MACE-MPA-0 (machine-learned potential) run on In4Sb3As (Amm2, No. 38) finished: cell volume per atom = 35 Å^3/atom
DFT (PBE) run on GeSi9 (Imm2, No. 44) (remark: doubtful: it includes the strain energy of another functional's geometry) finished: E_f = 0.0 eV/atom
PET-MAD-S 1.6 (machine-learned potential) run on B5P4Sb (Imm2, No. 44) finished: bulk modulus B = 159 GPa
DFT (PBE) run on TaMg (Pm-3m, No. 221) (remark: doubtful) finished: mean Fermi speed = 3.318 10⁵ m/s
r²SCAN+rVV10 run on tantalum ditelluride (TaTe2) (P6_3mc, No. 186) finished: density of states N(E) averaged over approximately EF ± 0.4 eV = 0.653 states/eV per atom
SevenNet-0 (machine-learned potential) run on InGaTe3 (P63/mmc) finished: frequency of the lowest Γ-point optical mode (negative values denote imaginary frequencies) = -62.30 1/cm
PBE+D3(BJ) run on InGaZnO4 (R3m), -0.5% uniaxial strain along [11-20] finished: computed min. direct gap = 1.071 eV; vs lab value: unstrained InGaZnO4 (R-3m): band gap = 3.27 eV (powder, optical gap)
DFT (LDA) run on BaTiCO (P3m1, No. 156) (remark: doubtful) finished: hole effective mass (harmonic mean over directions) = 1.817 m_e
DFT (PBE) run on Ti2P4Se (P-6m2, No. 187) finished: cell volume per atom = 23 Å^3/atom
PET-OMat-S (machine-learned potential) run on Ag3Zn (Pm-3m, No. 221), on the lattice of Pt3Zn finished: frequency of the lowest Γ-point optical mode (negative values denote imaginary frequencies) = 129.1 1/cm
rev-vdW-DF2 run on boron arsenide (BAs) (P6_3/mmc, No. 194) finished: theoretical density = 3.909 g/cc, nearest-neighbor distance averaged over all atoms = 1.956 angstrom, unit-cell edge length a = 3.388 angstrom, unit-cell edge length c = 7.325 angstrom, avg. NN distance at the As site (3 neighbors) = 1.956 angstrom; vs lab value: BAs (F-43m): density = 5.22 g/cm³
DFT (PBEsol) run on InGaSe3 (R32, No. 155) finished: elastic constant C33 = 100.9 GPa, elastic constant C44 = 11.99 GPa, Poisson's ratio νH in the Hill approximation = 0.379, vL (polycrystal) = 3.926 km/s, polycrystalline shear wave velocity = 1.736 km/s, elastic Debye temperature θD = 204.2 K
DFT (PBE) run on SnGeO4 (P2_1/c, No. 14), +0.5% biaxial strain in the (001) plane finished: me* = 0.17 m_e
DFT (PBEsol) run on MgMn2Se3 (Cmcm, No. 63) finished: hole effective mass (harmonic mean over directions) = 0.305 m_e, maximum local spin moment = 4.522 Bohr magnetons
MACE-MPA-0 (machine-learned potential) run on NiCdZnO3 (Imm2, No. 44) finished: VRH shear modulus G = 21.82 GPa, VRH Young's modulus = 61.22 GPa, Poisson's ratio νH in the Hill approximation = 0.403, vL (polycrystal) = 4.832 km/s, polycrystalline shear wave velocity = 1.951 km/s, elastic Debye temperature θD = 274.7 K
PET-MAD-S 1.6 (machine-learned potential) run on RhAl3 (Pm-3m, No. 221) finished: bulk modulus B = 134 GPa